1. Ba<sub>3</sub>SiO (Pm-3m): LC-ωPBE V/N 30 Å3/atom
2. NaHgF3 (R3c): HSE06 hybrid DFT (remark: doubtful) hole effective mass (harmonic mean over directions) 2.181 m_e
3. Li<sub>3</sub>SO<sub>4</sub>F (P-43m): SevenNet-l3i5 (machine-learned potential) V/N 10 Å3/atom
4. Fe<sub>2</sub>BC<sub>3</sub> (Fmm2): DFT (PBEsol) near-Fermi-level density of states (DOS, window half-width ≈ 0.4 eV) 0.458 states/eV per atom, spin polarisation near the Fermi level -43.07 %, maximum local spin moment 2.005 Bohr magnetons
5. V4Mo3 (I4/mmm): r2SCAN meta-GGA V/N 14 Å3/atom
6. H<sub>5</sub>NCl<sub>2</sub> (Imm2): rev-vdW-DF2 E<sub>f</sub> -0.6 eV per atom
7. Fe2Co5Zn (I4/mmm): PBEsol+DMFT calculated energy band gap 0.0 eV
8. intermetallic Co<sub>2</sub>NiCu<sub>3</sub>Sn<sub>2</sub> (Pm): SOGGA11 (remark: doubtful: it includes the strain energy of another functional's geometry) E<sub>f</sub> 0.0 eV per atom
9. A15 Cr<sub>3</sub>Rh (Pm-3n), under biaxial strain of +1% in the (001) plane: HISS calculated energy band gap 0.0 eV; vs experiment: unstrained Cr3Rh (A15, Pm-3n): band gap 0 eV (a metal, no gap)
10. SrYAgSe3 (Cmcm): MACE-MPA-0 (machine-learned potential) (remark: without LO-TO splitting) highest Γ-point phonon frequency 186 cm^-1
11. Co2AuCuSn4 (P-3m1): r2SCAN meta-GGA V/N 18 Å3/atom
12. Hg<sub>2</sub>Mg<sub>5</sub>S<sub>4</sub>Se<sub>3</sub> (R3m): HSE06 hybrid DFT lattice parameter a 4.147 Å, length of lattice vector c 70.82 Å, theoretical density 4.194 g cm⁻³, average nearest-neighbor distance 2.513 Å, minimum first-shell distance around S 2.445 Å, first-shell S bond distance (max.) 2.570 Å
13. KO (potassium oxide) (Cmce): r2SCAN meta-GGA (remark: doubtful) hole effective mass (harmonic mean over directions) 4.016 m_e
14. IrPdGe<sub>2</sub>Si<sub>2</sub> (R-3m): MACE-MPA-0 (machine-learned potential) modulus of rigidity (Hill average) 16.82 GPa, isotropic Young's modulus in the Voigt–Reuss–Hill (VRH) scheme 48.50 GPa, second-order elastic constant C<sub>11</sub> 165.3 GPa, second-order elastic constant C<sub>12</sub> 135.0 GPa, second-order elastic constant C<sub>13</sub> 121.5 GPa, second-order elastic constant C<sub>33</sub> 161.6 GPa
15. WTi<sub>2</sub>S<sub>2</sub>Se<sub>4</sub> (P3m1), under biaxial strain of -1% in the (0001) plane: r2SCAN+D3(BJ) out-of-plane strain normal to (0001) 0.326 %
16. Cu5AuAg2In6Sn2 (Fmm2): r2SCAN meta-GGA lattice parameter a 7.220 Å, unit-cell edge length b 8.452 Å, length of lattice vector c 20.04 Å, theoretical density 8.998 g cm⁻³, average nearest-neighbor distance 2.674 Å, minimum first-shell distance around Ag 2.672 Å
17. PbZn<sub>4</sub>S<sub>3</sub>Se<sub>2</sub> (Imm2): vdW-DF2 calculated minimum direct band gap 1.399 eV
18. NaSbO<sub>3</sub> (Cmcm), ε_[010] = +1%, uniaxial: DFT (PBEsol) electron band mass 0.49 m_e
19. PtS<sub>2</sub>O<sub>8</sub> (C2/m): TM electron band mass 2.18 m_e
20. PdPbS (palladium lead sulfide) (Pca2<sub>1</sub>): WC (remark: doubtful: it includes the strain energy of another functional's geometry) E<sub>f</sub> -0.4 eV per atom
21. Ce3Te4 (I-43d): HISS (remark: doubtful: the run may have ended in a false, metastable or unconverged electronic or spin state) maximum local spin moment 1.260 Bohr magnetons; vs experiment: ordered moment 0.66 μB (for Ce, 1.5 K, neutron powder diffraction)
22. C₁₂H₈AgN₅O₃ (C2): DFT (PBEsol) calculated minimum direct band gap 1.628 eV
23. As<sub>2</sub>SeOBr<sub>2</sub> (Pm): rev-vdW-DF2 hole effective mass (harmonic mean over directions) 1.220 m_e
24. RhNiPt2Al4 (Imm2): r2SCAN meta-GGA near-Fermi-level density of states (DOS, window half-width ≈ 0.4 eV) 0.401 states/eV per atom